Compound & Symmetry & Case & Functional & Remark & Result & experimental value \\
\hline
2H-SiC & P6$_{3}$mc, #186 & - & HSE06@PBE & - & calculated electronic band gap 3.21 eV & band gap 3.3 eV (2H, 298 K, indirect, approximate) \\
cubic AlP & - & - & PBEsol & - & κ$_{l}$,avg (300 K) 85.21 W/mK; mean κ$_{lat}$ of the monoisotopic crystal at T = 300 K 85.21 W/mK & thermal conductivity 0.9 W/(cm K) (zincblende) \\
Ta1 W1 & P4/nmm, #129 & 2/2 SL & EAM (force field) & - & volume per atom 16.8 Å³ per atom & - \\
calcite LuBO3 & R-3c & - & PBEsol & without LO-TO splitting & highest phonon wavenumber at q = 0 (without LO–TO splitting) 1230 1/cm & - \\
rock salt CaS & - & - & revPBE & - & harmonic mean of the directional hole effective masses 0.501 m0 & - \\
cubic ZnSe & - & - & PBEsol on HSE06 bands + SOC & - & directionally averaged electron mobility at 300 K 791.3 cm² V⁻¹ s⁻¹; one-third of the trace of the hole mobility tensor at 300 K 76.71 cm² V⁻¹ s⁻¹ & electron mobility 0.053 m²/(V s), or 530 cm²/(V s) (300 K), hole mobility 28 cm²/(V s) (zincblende, 300 K, intrinsic) \\
RuIrNiAl3 & P4mm & - & LDA & - & N(E) within ~0.2 eV of E$_{F}$ 0.267 states/eV per atom & - \\
zincite (ZnO) & - & (0001) biaxial strain, ε = +2.4% & PBE+D3(BJ) & - & harmonic mean of the directional hole effective masses 0.488 m0; energy relative to the unstrained structure 7.790 meV/atom; mean biaxial stress (tension positive) 4.333 GPa & unstrained ZnO (P63mc): hole mass 0.59 m_e (overall value) \\
Cd1 S1 & P6$_{3}$mc, #186 & - & Stillinger-Weber (force field) & - & volume per atom 24.8 Å³ per atom & Cd1 S1 (F-43m): volume 24.81 Å³/atom (diffraction) \\
WAs2 & C2/m & - & r2SCAN & - & N(E) within ~0.2 eV of E$_{F}$ 0.355 states/eV per atom & - \\
Ge1 Hf1 Ni1 & F-43m, #216 & (001) biaxial strain, ε = -1.2% & r2SCAN & doubtful & m$_{e}$* 0.67 m0 & - \\
rock-salt NaCl & Fm-3m & - & SCAN & - & m$_{e}$* 0.40 m0 & - \\
antifluorite K$_{2}$Te & - & 4.5 GPa & PBEsol & - & volume per atom 36.0 Å³ per atom & K2Te (Fm-3m) at ambient pressure: volume 45.15 Å³/atom (diffraction) \\
L21 YPd$_{2}$In & - & - & r2SCAN & - & N(E) within ~0.2 eV of E$_{F}$ 0.465 states/eV per atom; average Fermi velocity 7.078 10⁵ m/s & - \\
Pd & Fm-3m, #225 & (001) biaxial strain, ε = -1% & PET-OMat-S (machine-learned potential) & - & energy relative to the unstrained structure 0.824 meV/atom; mean biaxial stress (tension positive) -0.876 GPa & - \\
GeSi7 & P-4m2 & - & PET-OMAD-S (machine-learned potential) & - & isotropic shear modulus μ (Hill approximation) 49.32 GPa; Hill-averaged Young's modulus 124.0 GPa; elastic modulus C$_{11}$ 158.3 GPa; elastic modulus C$_{12}$ 36.07 GPa; elastic modulus C$_{13}$ 61.13 GPa; elastic modulus C$_{33}$ 132.3 GPa & - \\